LaPtPb2Si (I4mm), -2.4% uniaxial strain along [110]; r2SCAN meta-GGA; volume: 24.6 Å³/atom
Ga2Al3N5 (#139); r2SCAN meta-GGA; volume: 8.7 Å³/atom
Co3RhAl4 (#229); MS-B86bl; volume: 12.0 Å³/atom
FeCo4Cu3 (#47), biaxial ε_∥ = +3%, (100) plane; DFT (PBEsol); volume: 11.0 Å³/atom
RhCo3Ni2 (#38); SevenNet-0 (machine-learned potential); volume: 11.5 Å³/atom
CsCl-type PtTi, P = 16 GPa; SevenNet-l3i5 (machine-learned potential); volume: 14.9 Å³/atom; vs expt.: PtTi (Pm-3m) at ambient pressure: volume = 16.26 Å³/atom (diffraction)
Gd6TaO12 (#148); r2SCAN meta-GGA; volume: 14.1 Å³/atom
SnGe2STe2 (#164); DFT-LDA; volume: 25.0 Å³/atom
N (#20), P = 0.5 GPa; DFT-LDA; volume: 16.2 Å³/atom
NOF (#19); HSE06+D3(BJ) (remark: doubtful: it relaxed to a cell whose proportions differ from the given one's by over 8%); volume: 16.5 Å³/atom
Ta5Cr2 (#12); DFT (PBEsol); volume: 15.8 Å³/atom
NaAs3O4Br2 (#38); MACE-MPA-0 (machine-learned potential); volume: 16.5 Å³/atom
VRuCoSi3 (#25); r2SCAN meta-GGA; volume: 14.0 Å³/atom
ZnGeTe (#156); r2SCAN+rVV10; volume: 22.2 Å³/atom
Sc2VAsO8 (#38), biaxial ε_∥ = +1.5%, (001) plane; DFT (PBEsol); volume: 13.1 Å³/atom
Hf6NO (P-3); PET-MAD-S 1.6 (machine-learned potential); volume: 17.1 Å³/atom
rutile TiO2 (#136); Buckingham (force field); volume: 10.1 Å³/atom; vs expt.: volume = 10.39 Å³/atom (diffraction)
TlHgSbBr6 (#149); r2SCAN meta-GGA; volume: 36.5 Å³/atom
tiemannite (HgSe); r2SCAN meta-GGA; volume: 29.5 Å³/atom; vs expt.: volume = 28.07 Å³/atom (diffraction)
ThCr2Si2-type BaPd2As2 (#139), P = 4.5 GPa; DFT (PBEsol); volume: 19.6 Å³/atom
UFe4C4 (#87); DFT (PBEsol); volume: 9.8 Å³/atom
chalcopyrite AuInSe2; M06-SX; volume: 27.6 Å³/atom
TiAu4 (#87), +1% [100] uniaxial strain; HISS; volume: 16.8 Å³/atom
Zr2IrNiGe4 (#6), +1.5% [001] uniaxial strain; DFT (PBEsol); volume: 16.9 Å³/atom
Pt5Ag (#123), biaxial ε_∥ = +1.6%, (100) plane; DFT (PBEsol); volume: 15.5 Å³/atom
UPd2Al3 (#191); DFT (PBEsol) (remark: not the ground state); volume: 17.1 Å³/atom
SbGa3Se4Te2 (#8); DFT (PBEsol); volume: 28.3 Å³/atom
CaAuBi (#186), biaxial ε_∥ = +1.5%, (0001) plane; DFT (PBEsol); volume: 25.9 Å³/atom; vs expt.: unstrained CaAuBi (F-43m): volume = 26.80 Å³/atom (diffraction)
Ag7Ni3 (C2/m); N12; volume: 15.1 Å³/atom
ZnIn2CdF6 (#123), P = 3 GPa; DFT-LDA; volume: 14.2 Å³/atom
CrTi2HfN4 (#160); DFT (PBEsol); volume: 9.6 Å³/atom
Ta5Nb (P-3m1), +1.5% uniaxial strain along [0001]; DFT (PBEsol); volume: 17.7 Å³/atom